Task: estimate the PBEsol result for vanadium at the Si position (site 2 of 4) in triclinic silicon dioxide (SiO2) (P1) (site fraction 1/16).
Answer: substitution energy E_sub 2.34 eV

Task: estimate the HSE06 result for rhombohedral La2 P1 Sr1 (11-20) (R3m) (6.1 Å thick layer).
Answer: computed E_gap 0.00 eV

Q: What does r²SCAN give for tetragonal Al4 Au8 Ba3 Sn4 Sr1 (I4mm)?
A: The energy relative to the composition-weighted average of BaAu2AlSn and SrAu2AlSn in their P4/nmm forms is 0.846 meV atom⁻¹.

Q: What does PET-OMAD-S (machine-learned potential) give for monoclinic Ba6 S4 Se1 (C2/m)?
A: The formation energy from the elements is -1.86 eV/atom.

Task: estimate the r²SCAN result for Mn substituting for Mg in MgSc2Au (P4/mmm) (1 in 8).
Answer: mean density of states in a window of roughly ±0.4 eV centred on EF 0.576 states/eV per atom

Task: estimate the HISS result for rhombohedral Au1 Sb1 Sn2 (11-20) (R-3m) (6.3 Å thick layer).
Answer: work function 4.37 eV

Q: What does r²SCAN give for tetragonal Ge1 Mg1 Rh4 Zn2 (P4/mmm)?
A: The unit cell dimension a is 4.244 angstrom, the length of lattice vector c is 6.049 angstrom, the mass density is 9.743 g/cc, the avg. NN distance rNN is 2.586 angstrom and the mean Mg–neighbor distance (8 nearest neighbors) is 2.647 angstrom.

Q: What does PBEsol give for tetragonal Fe1 Hf3 Rh2 (110) (P4/mmm) (8.8 Å thick layer)?
A: The spin polarisation near the Fermi level is 1.34 %.

Task: estimate the r²SCAN result for a neutral Cr vacancy defect (VCr) in tetragonal Au3 Cr1 (I4/mmm) (cell size N_atoms = 32).
Answer: mean density of states in a window of roughly ±0.4 eV centred on EF 0.290 states/eV per atom, spin polarisation near the Fermi level -3.60 %, total spin moment ms of the cell 4.462 μB and highest spin magnetic moment among all atomic sites 3.952 μB

Q: What does PBEsol give for NaCl-type radium oxide (110) (10.0 Å thick layer)?
A: The conduction band minimum below the vacuum level is 1.53 eV.

Task: estimate the SCAN+rVV10 result for a sheet of H2HgNCl (Pmma) (2 layers).
Answer: conduction band minimum below the vacuum level 6.42 eV

Q: What does LDA give for tetragonal Al2 Ca1 Zn2 (100) (I4/mmm) (8.2 Å thick layer) (remark: doubtful: it includes the strain energy of another functional's geometry)?
A: The surface energy per unit area is 1.24 J/m^2.

Q: What does r²SCAN+D3(BJ) give for a neutral Cl vacancy defect (VCl) in tetragonal Ag1 Cl2 Li1 (I-42d) (32 atoms per supercell, pure elements as reference)?
A: The energy of formation is 3.67 eV.

Task: estimate the LDA result for Si at the O position (SiO) in antifluorite lithia (site fraction 1/16) (remark: doubtful).
Answer: computed widest band gap in the vicinity of the Fermi level 2.022 eV
When undoped Li2O (Fm-3m) is measured, the optical gap is 6.6 eV (optical absorption).

Q: What does MACE-MPA-0 (machine-learned potential) give for Sn substituting for Ga in ScRu2Ga2 (P4/mbm) (1 in 12)?
A: The substitution energy E_sub is 0.82 eV.

Q: What does HSE06+D3 give for monoclinic Ge1 S2 Se2 Sn1 (C2/m)?
A: The unit cell dimension a is 13.83 angstrom, the cell length b is 3.610 angstrom, the length of lattice vector c is 6.256 angstrom, the mass density is 4.832 g/cc, the avg. NN distance rNN is 2.498 angstrom and the mean Ge–neighbor distance (6 nearest neighbors) is 2.485 angstrom.

Q: What does rev-vdW-DF2 give for rhombohedral Ag2 Ba1 Pd1 (11-20) (R-3m) (9.3 Å thick layer)?
A: The computed E_gap is 0.00 eV.

Task: estimate the PBEsol result for tetragonal Ba1 Eu3 O10 Ti4 (I4/mmm).
Answer: volume per atom 13.0 A^3/atom

Q: What does PBEsol give for Cs2SnCl2At2 (I4/mmm)?
A: The lowest ω_opt(Γ) (< 0 if imaginary) is 20.49 cm⁻¹.

Task: estimate the PET-MAD-S 1.6 (machine-learned potential) result for tetragonal Bi1 Sn4 Te5 (110) (I4/m) (14.1 Å thick layer).
Answer: surface energy per unit area 0.25 J/m^2

Q: What does r²SCAN give for a neutral Fe vacancy defect (VFe) in monoclinic Fe1 Li1 Mg1 O3 (C2) (cell size N_atoms = 36)?
A: The average displacement of first-nearest-neighbor atoms away from the defect site is 0.167 angstrom and the maximum change in position of a host atom is 0.244 angstrom.

Task: estimate the HSE06 result for tetragonal Al2 Hf3 (100) (P42/mnm) (3.7 Å thick layer).
Answer: work function 3.97 eV

Task: estimate the PBEsol result for a neutral Pb-on-Se antisite (PbSe) (site 2 of 2) in orthorhombic Pb7 Se4 Te3 (Immm) (28 atoms per supercell, pure elements as reference).
Answer: energy of formation 2.53 eV

Task: estimate the PBEsol result for Bi at the Sc position (BiSc) (site 2 of 2) in orthorhombic S4 Sc3 (Cmmm) (site fraction 1/12).
Answer: substitution energy E_sub 5.19 eV